SOGGA gives Sn₃Br₂I₄ (space group P3̄m1, No. 164) a mean electronic relative permittivity of 6.332 and a long-wavelength refractive index (mean over directions) of 2.516. DFT (r2SCAN) gives TaPtCoZn (space group F-43m) (remark: not the ground state) an elastic Debye temperature of 307.3 K. TASK predicts that strontium calcium sulfide (SrCaS₄) (space group P4/nbm, No. 125) has an onset of strong absorption (10 per μm) of 4.548 eV, a reflectance at 589 nm of 14.89 %, a refractive index at 589 nm of 2.257, an extinction coefficient at 589 nm of 0.000, a refractive index at 193 nm of 2.172 and an extinction coefficient at 193 nm of 1.631. DFT-PBEsol predicts that Ca₃Sc₃Sn₂TaO₁₄ (space group P321, No. 150) has a volume of 13.8 Å³/atom. hybrid DFT (HSE06) gives scandium yttrium gallium nitride (Sc₂Y₂GaN₅) (space group R3̄m, No. 166) a calculated smallest direct gap of 2.128 eV. PET-OMat-S (machine-learned potential) predicts that In3Ga5N7Sb (space group Pm) has a lowest optical phonon at the zone centre (negative if imaginary) of 22.31 cm⁻¹. DFT (r2SCAN) predicts that Au₂Al₂SeTe₃ (space group C2, No. 5) has an electron effective mass of 0.09 m_e. TASK predicts that TiMoGe (space group Pnma) (-1% uniaxial strain along [010]) has a calculated band gap of 0.00 eV. DFT (r2SCAN) gives yttrium scandium aluminum nitride (Y₂ScAlN₄) (space group Cmmm, No. 65) a calculated band gap of 0.83 eV. DFT (LDA) gives Ti6TeS (space group Amm2) (Amm2 order with 0% unlike pairs) a density of states within about 0.4 eV of the Fermi level of 0.939 states/eV per atom. SevenNet-0 (machine-learned potential) predicts that intermetallic Fe₂PdNi₆ (space group C2/m, No. 12) has a shear modulus (Hill average) of 54.39 GPa, a Young's modulus (Hill average) of 148.4 GPa, a Poisson's ratio (Hill average) of 0.364, a longitudinal speed of sound in a polycrystal of 5.272 km/s, a transverse speed of sound in a polycrystal of 2.435 km/s and an elastic Debye temperature of 362.1 K. DFT-PBEsol gives UOsGa5 (space group P4/mmm) (+2% biaxial strain in the (100) plane) a lattice constant c of 6.742 Å, a density of 10.15 g/cm³, a mean distance to the nearest neighbour of 2.661 Å, a shortest distance from Ga to its first shell of neighbours of 2.528 Å, a longest distance from Ga to its first shell of neighbours of 3.071 Å and a strain normal to the (100) plane of -1.204 %. Measurements on unstrained UOsGa5 (HoGa5Co type, P4/mmm) find a = 4.318, c = 6.813 Å. DFT (r2SCAN) gives intermetallic Mn₅Fe₂Ni₇ (space group P4/mmm, No. 123) (+3.6% (001) biaxial strain, out-of-plane dimension fixed) a magnetic moment of 2.28 μB/atom. sX-LDA gives manganese iron magnesium nitride (MnFe₂MgN) (space group P4/mmm, No. 123) (+2% (001) biaxial strain, out-of-plane dimension fixed) a magnetic moment of 2.12 μB/atom. r2SCAN+SOC predicts that Pt₂GeSn (space group Fdd2, No. 43) (remark: doubtful: it includes the strain energy of another functional's geometry) has an energy relative to the Pmmn order of 11.69 meV/atom. DFT-PBEsol gives BaB₂GeO₆ (space group R3̄, No. 148) a volume of 11.7 Å³/atom. WC gives Sn₅S₄Se (space group I4/m, No. 87) a calculated band gap of 0.00 eV. In experiments on SnS0.8Se0.2 (alloy, orthorhombic, Pnma), the smallest direct gap is 1.2 eV (film, UV-Vis transmission). DFT (r2SCAN) gives gallium aluminum phosphide (Ga₅Al₃P₈) (space group Amm2, No. 38) ([001] axis strained uniaxially by -2%) an energy relative to the unstrained cell of 2.607 meV/atom and a uniaxial stress, positive in tension of -1.962 GPa. DFT (r2SCAN) gives Li₁₄P₂N₆O₃ (space group P3̄, No. 147) (-2.4% biaxial strain parallel to (0001)) a volume of 8.4 Å³/atom. MACE-MPA-0 (machine-learned potential) gives intermetallic Ru₂Al₂Co (space group R3m, No. 160) a formation energy of -0.05 eV/atom. DFT (r2SCAN) gives intermetallic PdAg₃Au₃In₅ (space group P3m1, No. 156) (at the lattice parameters of PdNi₃Au₃In₅) a density of states within about 0.4 eV of the Fermi level of 0.347 states/eV per atom. rev-vdW-DF2 gives CdAs₂S₄ (space group R3̄m, No. 166) a calculated band gap of 0.69 eV. DFT (r2SCAN) gives scandium iron nitride (Sc₃FeN) (space group Pm3̄m, No. 221) a calculated band gap of 0.00 eV. DFT (r2SCAN) predicts that La₂Fe₂O₃S₂ (space group I4/mmm, No. 139) ([110] axis strained uniaxially by +1.2%) (remark: doubtful: the average over energy may be far from the value at the Fermi level itself, and can even change the other way) has a density of states within about 0.2 eV of the Fermi level of 0.262 states/eV per atom. DFT-PBEsol predicts that La₂Zr₂SiO₉ (space group C2/m, No. 12) has a volume of 13.6 Å³/atom. DFT (r2SCAN) predicts that MnTeO₃ (manganese tellurite) (space group P2₁/c, No. 14) (remark: not the ground state; doubtful) has a hole mass (harmonic mean over directions) of 2.939 m_e. GW (G0W0 from r2SCAN) predicts that C₆F₄S₄ (space group P2₁/c, No. 14) has a calculated smallest direct gap of 2.976 eV. evGW0@r2SCAN gives Cs₂Hg₂Br₂I₃Cl (space group Pm, No. 6) (uniaxially strained by +1.6% along [001], zero transverse strain) (remark: doubtful: the cell may not be fully relaxed) a calculated smallest direct gap of 4.272 eV. DFT (r2SCAN) gives intermetallic SrPtAl₂ (space group P2₁/m, No. 11) (at the lattice parameters of SrFeAl₂) a bulk modulus of 65 GPa. DFT (r2SCAN) predicts that Ti2NbCo6Ni3 (space group R3m) (-1% biaxial strain in the (11-20) plane) has a density of states within about 0.4 eV of the Fermi level of 0.924 states/eV per atom, an energy relative to the unstrained cell of 3.149 meV/atom and a mean in-plane stress, positive in tension of -4.491 GPa. HLE17 predicts that Ag₂VPO₆ (space group C2/m, No. 12) (-1% biaxial strain parallel to (100)) has a hole mass (harmonic mean over directions) of 3.517 m_e. DFT (r2SCAN) predicts that Ti₆C₃N₂ (space group C2/m, No. 12) (-3% (010) biaxial strain, out-of-plane dimension fixed) has a density of states within about 0.4 eV of the Fermi level of 0.329 states/eV per atom, an energy relative to the unstrained cell of 37.66 meV/atom and a mean in-plane stress, positive in tension of -19.61 GPa.